Computed values

- NaCdAs [Pnma], Sn substituting for As, 12.5% Sn: LDA calculated E$_{gap}$ (HOMO-LUMO) 0.000 eV
- Al$_{4}$CO$_{4}$ [Cmc2$_{1}$], substitutional Ag impurity at the Al site (Ag$_{\mathrm{Al}}$) (site 1 of 3), 1 of 24 replaced: evGW@r2SCAN calculated E$_{gap}$ (HOMO-LUMO) 3.094 eV
- TiAl2Br8 [C2/c]: HISS calculated E$_{gap}$ (HOMO-LUMO) 4.066 eV, largest on-site spin moment 1.737 μB
- CdNaSb [P4/nmm], substitutional Hg impurity at the Cd site (Hg$_{\mathrm{Cd}}$), 1 of 8 replaced: GGA-PBEsol calculated E$_{gap}$ (HOMO-LUMO) 0.000 eV
- MgZn3W4O16 [P2], neutral O vacancy (site 1 of 8), 24-atom cell: M08-HX calculated E$_{gap}$ (HOMO-LUMO) 3.878 eV, net spin magnetization integrated over the cell 2 μB, largest on-site spin moment 1.322 μB
- zincblende HgTe, substitutional As impurity at the Te site (As$_{\mathrm{Te}}$), 12.5% As-doped: GGA-PBEsol calculated E$_{gap}$ (HOMO-LUMO) 0.000 eV
- SnGe$_{5}$ [P2$_{1}$], neutral Ge self-interstitial (Ge$_{\mathrm{i}}$), 24-atom host supercell: GGA-PBEsol calculated E$_{gap}$ (HOMO-LUMO) 0.000 eV
- SnHgCu$_{2}$S$_{4}$ [Pmn2$_{1}$], substitutional As impurity at the S site (As$_{\mathrm{S}}$) (site 3 of 3), 12.5% As-doped: vdW-DF calculated E$_{gap}$ (HOMO-LUMO) 0.000 eV
- Lu$_{2}$GeSiO$_{7}$ [Cm], substitutional Ga impurity at the Si site (Ga$_{\mathrm{Si}}$), 1 of 4 replaced: MN15 calculated E$_{gap}$ (HOMO-LUMO) 4.319 eV, net spin magnetization integrated over the cell 1 μB, largest on-site spin moment 0.691 μB
- Al$_{2}$SrAs$_{2}$ [P6$_{3}$/mmc], neutral As vacancy (V$_{\mathrm{As}}$), 40-atom host supercell: HSE calculated E$_{gap}$ (HOMO-LUMO) 0.000 eV
- In$_{4}$As$_{3}$Sb [I$\bar{4}$2m], substitutional Si impurity at the As site (Si$_{\mathrm{As}}$) (site 2 of 2), 1 of 12 replaced: LDA calculated E$_{gap}$ (HOMO-LUMO) 0.000 eV
- anatase titanium dioxide, K replacing Ti, 1 in 10: ωB97X calculated E$_{gap}$ (HOMO-LUMO) 0.000 eV
- Sn$_{2}$Hg$_{3}$Ag$_{4}$Se$_{9}$ [P1], substitutional Cu impurity at the Hg site (Cu$_{\mathrm{Hg}}$) (site 1 of 3), 1 of 6 replaced: vdW-DF-C09 calculated E$_{gap}$ (HOMO-LUMO) 0.000 eV
- pyrite-type PbO$_{2}$, substitutional S impurity at the O site (S$_{\mathrm{O}}$), 1 of 32 replaced: r²SCAN calculated E$_{gap}$ (HOMO-LUMO) 0.074 eV
- AlIn$_{3}$As$_{2}$Sb$_{2}$ [R3m], substitutional Ge impurity at the In site (Ge$_{\mathrm{In}}$) (next to 1 As and 3 Sb), 1 of 12 replaced: MS1 calculated E$_{gap}$ (HOMO-LUMO) 0.000 eV
- CuBS2 [I-42d], Pd substituting for Cu, 1 in 8: HSE calculated E$_{gap}$ (HOMO-LUMO) 1.202 eV, net spin magnetization integrated over the cell 1 μB, largest on-site spin moment 0.546 μB
- AlCr [Pnma], neutral Cr vacancy (V$_{\mathrm{Cr}}$) (next to 8 Al and 6 Cr), 32-atom host supercell: MN12-SX (remark: doubtful: the moment doesn't fit the electron count, so bands are partly filled on this k-mesh) calculated E$_{gap}$ (HOMO-LUMO) 0.000 eV, net spin magnetization integrated over the cell 5.5 μB, largest on-site spin moment 3.366 μB
- Sn$_{7}$Ge$_{9}$ [P3m1]: r2SCANh calculated E$_{gap}$ (HOMO-LUMO) 0.057 eV
- PbSn2SSe2 [I4/mmm], neutral Se vacancy, 30-atom cell: GGA-PBEsol calculated E$_{gap}$ (HOMO-LUMO) 0.000 eV
- HfSe [I41md], Bi substituting for Hf, 1 in 18: LDA calculated E$_{gap}$ (HOMO-LUMO) 0.000 eV
- Cs$_{2}$As$_{3}$ [Fmmm], substitutional Si impurity at the As site (Si$_{\mathrm{As}}$) (site 2 of 2), 1 of 18 replaced: r2SCAN+rVV10 calculated E$_{gap}$ (HOMO-LUMO) 0.178 eV
- Cu$_{3}$P$_{2}$O$_{8}$ [R3]: PBE0 (remark: not the ground state) calculated E$_{gap}$ (HOMO-LUMO) 4.158 eV, largest on-site spin moment 0.780 μB; vs expt.: Cu3P2O8 (P-1): ordered moment 0.68 μB (for Cu)
- Ga$_{4}$In$_{3}$As$_{7}$ [R3], neutral In vacancy (V$_{\mathrm{In}}$), 28-atom host supercell: vdW-DF2 calculated E$_{gap}$ (HOMO-LUMO) 0.000 eV
- AuKTe [P6$_{3}$/mmc], substitutional Cl impurity at the Te site (Cl$_{\mathrm{Te}}$), 1 of 8 replaced: OFR2 calculated E$_{gap}$ (HOMO-LUMO) 0.000 eV